LDA (VWN) run on InGa₂AlSb₄ (indium gallium aluminum antimonide) (space group R3m, #160) finished: calculated E_g = 0.00 eV
optB86b-vdW run on Rb₂PbCl₆ (rubidium lead chloride) (space group P3̄m1, #164), on the lattice of Cs2PbCl6 finished: calculated E_g = 1.05 eV
PBEsol run on YP₅ (yttrium phosphide) (space group P2₁/m, #11), +1.6% uniaxial strain along [010] (remark: without LO-TO splitting) finished: top zone-centre optical mode = 488 cm-1
PBEsol run on YAlO₃ (yttrium aluminum oxide) (space group P6₃cm, #185) finished: V/N = 11.6 Å^3/atom; vs experimental value: YAlO3 (P63/mmc): volume = 12.34 Å³/atom (diffraction)
HSE06 run on CaVZnF₆ (calcium vanadium zinc fluoride) (space group P312, #149), +3.6% biaxial strain in the (0001) plane finished: largest local spin magnetic moment μ_spin = 2.464 μ_B, elastic strain energy = 10.74 meV atom⁻¹, average in-plane stress (σ_xx + σ_yy)/2 (tensile > 0) = 3.605 GPa
LDA run on intermetallic PtNi₂Pb (space group I4̄m2, #119) finished: density of states within about 0.2 eV of the Fermi energy = 0.726 states/eV per atom, average Fermi velocity = 3.859 10⁵ m/s
r2SCAN run on LiNbO2 (space group P63/mmc), +3% uniaxial strain along [11-20] finished: V/N = 9.7 Å^3/atom; vs experimental value: unstrained LiNbO2 (P63/mmc): volume = 9.66 Å³/atom (diffraction)
B1WC run on HgAl2SeTe3 (space group P1) finished: calculated E_g = 1.97 eV
PET-OMat-S (machine-learned potential) run on Al₃InN₃P (space group Amm2, #38) finished: minimum optical phonon frequency ω_min at the Γ point (imaginary modes negative) = 95.94 cm-1
PBEsol run on Cd₂SeTe₂Zn (space group Cmc2₁, #36) finished: conduction-band effective mass = 0.07 m0
mTASK run on Cd₃GaIn₂P₃Se₃ (space group Cm, #8) finished: calculated E_g = 1.86 eV
LDA run on AsSeCl (space group P3m1), at 1 GPa (remark: without LO-TO splitting) finished: top zone-centre optical mode = 284 cm-1
optB88-vdW run on Au₂BaP₆Si₄Sr (space group Pm, #6) (remark: doubtful: it includes the strain energy of another functional's geometry) finished: heat of formation = -0.47 eV per atom
HISS run on LaRh2Si2N (space group I4/mmm), +3% biaxial strain in the (100) plane finished: calculated E_g = 0.00 eV
PBEsol run on GaS (gallium sulfide) (space group Pnnm, #58) (remark: doubtful) finished: avg. NN distance r_NN = 2.327 Å, a-axis lattice constant = 4.556 Å, lattice parameter b = 9.599 Å, average distance from the Ga site to its 4 nearest neighbors = 2.374 Å
SevenNet-l3i5 (machine-learned potential) run on intermetallic Zr₂Nb₅ (space group R3̄m, #166) (remark: doubtful: it relaxed to a cell whose proportions differ from the given one's by over 8%) finished: V/N = 19.7 Å^3/atom
HISS run on intermetallic Ni₃Cu₂ (space group R3̄m, #166), at 8 GPa finished: calculated E_g = 0.00 eV
r2SCAN run on Cd2BeZnS3Se (space group Pm) finished: directionally averaged hole effective mass (harmonic mean) = 0.425 m0, maximum zone-centre vibrational frequency of the computational cell = 484.0 cm-1, mixing enthalpy with respect to Amm2 Cd₂Zn₂S₃Se and Amm2 Cd₂Be₂S₃Se = 11.81 meV atom⁻¹
HSE06 run on SnSi₃ (tin silicide) (space group Cmcm, #63), -0.75% biaxial strain in the (100) plane finished: calculated E_g = 0.00 eV
HISS run on intermetallic AlNi (space group R3̄m, #166) finished: V/N = 12.1 Å^3/atom; vs experimental value: AlNi (Pm-3m): volume = 11.96 Å³/atom (diffraction)
r2SCAN run on PbCdSnSe3 (space group P3m1) finished: conduction-band effective mass = 0.22 m0
r2SCAN run on HKSe (space group R3m, #160) finished: Debye temperature from elastic constants = 172.4 K
r2SCAN run on K₂PtS₂ (potassium platinum sulfide) (space group Immm, #71), +1% biaxial strain in the (010) plane finished: V/N = 24.5 Å^3/atom; vs experimental value: unstrained K2PtS2 (Immm): volume = 23.82 Å³/atom (diffraction)
r²SCAN+D3(BJ) run on BrFIIn (space group R3m, #160) (remark: doubtful) finished: directionally averaged hole effective mass (harmonic mean) = 0.663 m0
PET-MAD-S 1.6+D3(BJ) (machine-learned potential) run on RbAuS2 (space group P4/mbm) finished: c44 = 13.98 GPa, Poisson's ratio (Hill) = 0.273, longitudinal sound velocity v_l (polycrystalline) = 3.114 km s⁻¹, isotropic aggregate V_S = 1.740 km s⁻¹, Debye temperature from elastic constants = 194.8 K
rigid-ion Morse (force field) run on SrCu₂O₂ (strontium copper oxide) (space group I4₁/amd, #141), +1% biaxial strain in the (001) plane (remark: doubtful: it relaxed to a cell whose proportions differ from the given one's by over 8%) finished: elastic strain energy = 0.778 meV atom⁻¹, average in-plane stress (σ_xx + σ_yy)/2 (tensile > 0) = 0.891 GPa
MACE-MPA-0 (machine-learned potential) run on PtNiGe2Si2 (space group R-3m) finished: minimum optical phonon frequency ω_min at the Γ point (imaginary modes negative) = 33.81 cm-1
GFN1-xTB (tight binding) run on CuBr₃ (copper bromide) (space group R3̄m, #166) (remark: without LO-TO splitting) finished: top zone-centre optical mode = 206 cm-1
PBEsol run on wurtzite BP finished: bulk modulus B = 170 GPa; vs experimental value: BP (F-43m): bulk modulus = 169 GPa
MACE-MPA-0 (machine-learned potential) run on PtPd₂Si₄ (platinum palladium silicide) (space group R3̄m, #166), at 3 GPa finished: minimum optical phonon frequency ω_min at the Γ point (imaginary modes negative) = 37.17 cm-1
r2SCAN run on B5PAsSb3 (space group R3m), -0.75% biaxial strain in the (10-10) plane finished: minimum optical phonon frequency ω_min at the Γ point (imaginary modes negative) = 72.73 cm-1
PBEsol+DMFT run on intermetallic Pd₃Au (space group I4/mmm, #139), -0.75% biaxial strain in the (100) plane finished: maximum PM-phase persistent d-shell moment = 0.113 μ_B, maximum equal-time d-shell moment = 0.694 μ_B, quasiparticle mass renormalization = 1.200